Within DFT (PBEsol), ordered Hf0.5Ti0.5O2 in P-42_1m (-0.8% biaxial strain in the (001) plane) is found to have a cell volume per atom of 11 Å³ per atom.
Within r²SCAN+SOC, intermetallic YGa2 in I4_1/amd is found to have an E_f of -0.8 eV atom⁻¹. Measurements on YGa2 (P6/mmm) find a formation enthalpy of -204.3 kJ/mol (powder, high-temperature direct synthesis calorimetry).
intermetallic Hf6Co4Cu5Au in Amm2 (at 8 GPa) was studied in HSE06 hybrid DFT, where its cell volume per atom equals 15 Å³ per atom.
Within MACE-MPA-0+D3(BJ) (machine-learned potential), ordered Hg0.2Mg0.8Se0.4Te0.6 in R3m (-1.6% uniaxial strain along [11-20]) is found to have a strain-induced change in total energy of 0.973 meV/atom and a uniaxial tensile stress (negative in compression) of -0.639 GPa.
cesium lead antimonide (Cs3PbSb3) in Cm was studied in MACE-MPA-0 (machine-learned potential), where its lowest zone-center optical phonon frequency (negative if imaginary) equals 31.42 cm⁻¹.
Within PET-OMat-S (machine-learned potential), intermetallic Hf5Ga3 in P4/mmm (remark: doubtful: it relaxed to a cell whose proportions differ from the given one's by over 8%; without LO-TO splitting) is found to have a highest-frequency Γ mode without LO–TO splitting of 177 cm⁻¹.
Within r2SCAN meta-GGA, V2Mn3Co in R-3m is found to have a power reflection coefficient at 589 nm of 64.75 %, a n(589 nm) of 3.846, an imaginary refractive index (589 nm) of 4.490, a n(193 nm) of 0.870 and an imaginary refractive index (193 nm) of 2.398.
CTe2 in Pbcn was studied in HSE06+D3, where its calculated electronic band gap equals 1.6 eV.
Within r²SCAN-L, hafnium niobium nitride (HfNb2N) in P4/nmm (remark: doubtful: the average over energy may be far from the value at the Fermi level itself, and can even change the other way) is found to have an electronic DOS in a window of about ±0.2 eV centered on the Fermi energy of 0.877 states/eV per atom.
NiNb2S4Se2 in C2/m (+3.6% shear strain between [001] and [010]) was studied in HISS, where its electronic DOS in a window of about ±0.2 eV centered on the Fermi energy equals 0.110 states/eV per atom.
Within HSE06 hybrid DFT, magnesium mercury zinc telluride (MgHg2Zn3Te6) in Pmm2 is found to have a cell volume per atom of 32 Å³ per atom.
Within DFT (PBEsol), intermetallic TaRuW2Mo2 in I4/mmm is found to have a cell volume per atom of 16 Å³ per atom.